Computed values

[r²SCAN+rVV10] CsLiWS4 in I-4: formation energy = -1.10 eV per atom
[r²SCAN+rVV10] CuY2CsSe4 in Cmcm: formation energy = -1.76 eV per atom
[r²SCAN] Cs4MoO6 in C2: formation energy = -1.81 eV per atom
[r²SCAN+D4] Y3SbSe6 in Pm: formation energy = -1.69 eV per atom
[r²SCAN] cubic perovskite rubidium nickel fluoride: formation energy = -2.61 eV per atom
[GGA-PBE] Sr2Cs5Sb3 in I4/mmm: formation energy = -0.59 eV per atom
[r²SCAN] TcIrFe2O8 in P2: formation energy = -1.37 eV per atom
[r²SCAN0] magnesite (magnesium carbonate) in R-3c: formation energy = -2.25 eV per atom; vs observed: formation enthalpy = -1112.9 kJ/mol (298 K)
[GGA-PBE] PdW3Ta5S in P4/nmm: formation energy = -0.29 eV per atom
[r²SCAN+D3] diiodine hexaoxide (IO3) in C2/m: formation energy = -0.10 eV per atom
[GGA-PBE] Tl4CsI5 in R-3m: formation energy = -0.85 eV per atom
[r²SCAN] high-pressure hexagonal lithium carbonate: formation energy = -1.98 eV per atom; vs observed: Li2CO3 (C2/c): formation enthalpy = -1200 kJ/mol (thermochemical compilation)